| Formula | Space group | System | measured | Method | Remark | ΔE_f [eV atom⁻¹] |
|---|---|---|---|---|---|---|
| CdHgSe2Te4Zn4 | #21 | 1/1 SL | - | GGA-PBEsol | - | -0.28 |
| SrLi2O2 | I41/amd | - | - | rSCAN | doubtful: it includes the strain energy of another functional's geometry | -2.23 |
| Zn2VSe2S2 | P-4 | 2 + 2 superlattice | - | optPBE-vdW | doubtful: it includes the strain energy of another functional's geometry | -0.68 |
| AgAlCl3I | #1 | - | - | GGA-PBEsol | - | -1.09 |
| AlGaTe3 | #25 | 2/2 SL | - | GGA-PBEsol | - | -0.30 |
| Ta2NbMo3 | C2/m | - | - | r²SCAN | - | -0.11 |
| Ge2HfZr | #11 | 4/4 SL | - | r²SCAN | - | -0.78 |
| CuLiS3Si | #1 | 1/1 SL | - | LDA | doubtful: it includes the strain energy of another functional's geometry | -0.86 |
| Bi2Cd2KNa | #164 | - | - | WC | doubtful: it includes the strain energy of another functional's geometry | -0.27 |
| AgCuIn2Te4 | #6 | 2/2 SL | - | HSE | - | -0.36 |
| CsCl-type MgY | - | - | formation enthalpy = -0.1306 eV/atom (powder) | r²SCAN | - | -0.13 |
| HgS2Zn | #8 | - | - | HSE | - | -0.57 |
| AuCuGa2La | #119 | - | - | GGA-PBEsol | - | -0.56 |
| L12 Ni3Sn | - | - | Ni3Sn (MgCd3 type, P63/mmc): formation enthalpy = -24.6 kcal/mol (298 K) | PET-OMat-S (machine-learned potential) | - | -0.18 |
| Br2Cl2Ti | #13 | - | - | r²SCAN+D3(BJ) | - | -1.71 |
| Zr2Sn2S5Se2Te | P3m1 | 2 + 2 superlattice | - | rev-vdW-DF2 | - | -0.95 |
| NbAs2 | C2/m | - | - | LAK | doubtful: it includes the strain energy of another functional's geometry | -0.51 |
| Al2InSb4Sc | #156 | 1/1 SL | - | SevenNet-0 (machine-learned potential) | - | -0.22 |
| Ir3Rh3Sn2 | #166 | 2/2 SL | - | OFR2 | doubtful: it includes the strain energy of another functional's geometry | -0.09 |
| Ba2Ca2SSeTe2 | #6 | 1/1 SL | - | GGA-PBEsol | - | -1.87 |
| SrMg2P2 | I4/mmm | - | - | PET-MAD-S 1.6 (machine-learned potential) | - | -1.03 |
| Zr3AlC | Pm-3m | - | - | HSE | doubtful: it includes the strain energy of another functional's geometry | -0.64 |
| Nb2ZrTiSi4 | Pm | - | - | GGA-PBEsol | - | -0.78 |
| Mo6NbTa | #123 | 1/1 SL | - | optB86b-vdW | - | -0.10 |